Computed values

Calculations on PbSi₂Ge₃ in Cm (+1.5% (100) biaxial strain) with DFT (PBEsol) yield a lattice parameter along the a axis of 17.74 Å, a lattice constant b of 4.115 Å, a lattice parameter c of 8.348 Å, a ρ of 5.405 g/cm3, a ⟨dNN⟩ of 2.457 Å and a smallest first-neighbour distance of lead of 2.645 Å.
With PW91, we obtain for rock salt tin monoselenide an incompressibility of 49 GPa. As measured, SnSe (alpha-SnSe, GeS type, orthorhombic Pnma) has a bulk modulus of 31.1 GPa (synchrotron powder XRD in DAC).
Calculations on Nb4CoSi in P4/mcc with DFT (PBE) yield a calculated Eg sampled on the k-grid (possibly larger than the full-zone gap, set to 0 when less than 0.1 eV) of 0.00 eV.
With DFT (PBE), we obtain for Sr3Hf3Al16 in C2/m (-1% biaxial strain in the (001) plane) a D(E) averaged from about 0.4 eV below to about 0.4 eV above EF of 0.391 states/eV per atom and a mean biaxial stress (tension positive) of -1.441 GPa.
Calculations on LaMnZn₂ in P4/mmm (non-spin-polarized) with DFT (PBEsol) yield a calculated band-gap energy of 0.00 eV.
Calculations on MgZn₅O₆ in P3m1 (under biaxial strain of +2% in the (0001) plane, other dimensions fixed) with HSE06@PBE yield a calculated Eg^dir of 2.722 eV.
With PBE+D3, we obtain for trigonal tellurium in P3₁21 (+3% uniaxial deformation along [11̄00]) (remark: without LO-TO splitting) a highest optical phonon frequency at Γ of 132 1/cm. Measurements on unstrained Te (crystalline tellurium, P3121) find a highest zone-centre phonon of 142 cm⁻¹ (Raman scattering).
With Stillinger-Weber (force field), we obtain for hexagonal zinc selenide (-1.2% (101̄0) biaxial strain) (remark: without LO-TO splitting) a highest optical phonon frequency at Γ of 342 1/cm. As measured, unstrained ZnSe (zincblende, F-43m) has a highest zone-centre phonon of 207 cm⁻¹ (Raman scattering).
With PBEsol+D3(BJ), we obtain for In3Ga2AlP6 in Cm a calculated band-gap energy of 0.83 eV.
Calculations on LiReO4 in Fd-3m with DFT (PBE) yield a calculated Eg^dir of 4.175 eV.
Calculations on argutite (germania) with DFT (r2SCAN) yield a calculated band-gap energy of 2.51 eV. Experimentally, it has a band gap of 4.68 eV (rutile).
With PBE+U, we obtain for Pb2SnZr3O9 in P-3m1 a me* of 0.31 m_0.
With DFT (LDA), we obtain for MoVS₂Se₂ in P3m1 a net magnetic moment μ of 0.08 μ_B/atom.
With DFT (LDA), we obtain for CaSnO3 in R3m a lattice parameter along the a axis of 5.622 Å, a lattice parameter c of 7.065 Å, a ρ of 5.327 g/cm3, a ⟨dNN⟩ of 2.064 Å, a smallest first-neighbour distance of oxygen of 1.985 Å and a longest O bond length in the first coordination shell of 2.041 Å. As measured, CaSnO3 (perovskite type, Pnma) has a density of 5.572 g/cm³ (X-ray cell volume).
With PET-OMat-S (machine-learned potential), we obtain for ordered Ta₀.₂₅Nb₀.₇₅N in C2/m a G_Hill of 93.04 GPa, an E_VRH of 251.9 GPa, a Poisson's ratio (Voigt–Reuss–Hill average) of 0.354, a longitudinal wave speed cL in a polycrystal of 6.511 km s⁻¹, an isotropic aggregate VS of 3.098 km s⁻¹ and a Debye temperature from elastic wave velocities of 465.9 K.
With r2SCAN+rVV10, we obtain for NbSn₂S₃Se₃ in P3m1 (under biaxial strain of -4.5% in the (0001) plane, other dimensions fixed) (remark: doubtful: it includes the strain energy of another functional's geometry) an E_strained − E_unstrained of 78.44 meV atom⁻¹.
Calculations on In6N5As in Cm with PET-MAD-S 1.6 (machine-learned potential) (remark: without LO-TO splitting) yield a highest optical phonon frequency at Γ of 578 1/cm.
Calculations on Ba₂SrHf₃O₉ in P4/mmm with DFT (PBE) yield a me* of 0.48 m_0.
With MS2, we obtain for ordered Sn₀.₅Ge₀.₅Pb₂ in P3m1 (at a pressure of 1.5 GPa) a D(E) averaged from about 0.2 eV below to about 0.2 eV above EF of 0.205 states/eV per atom.
With DFT (PBE), we obtain for Hf2SnSe6 in Immm (at 2 GPa) a longest Se bond length in the first coordination shell of 3.076 Å and a volumetric strain of -2.850 %.
Calculations on InBP₂ in P6̄m2 (lattice parameters set to GaBP₂ values) with r2SCAN+SOC yield a calculated band-gap energy of 0.00 eV.
Calculations on LaSc₂S₄Br in P4/mmm (applied [001]–[100] shear of +3%) with hybrid DFT (HSE06) yield a calculated band-gap energy of 1.52 eV.
With SevenNet-l3i5+D3(BJ) (machine-learned potential), we obtain for ordered LiTa₀.₅Nb₀.₅O₃ in C2 (+1.2% uniaxial deformation along [010]) an E_strained − E_unstrained of 0.826 meV atom⁻¹ and a uniaxial stress (tension positive) of 1.858 GPa.
Calculations on Na₂MnSnO₄ in Pmn2₁ with PBE+U yield a lattice parameter along the a axis of 6.925 Å, a lattice constant b of 6.435 Å and a lattice parameter c of 5.658 Å.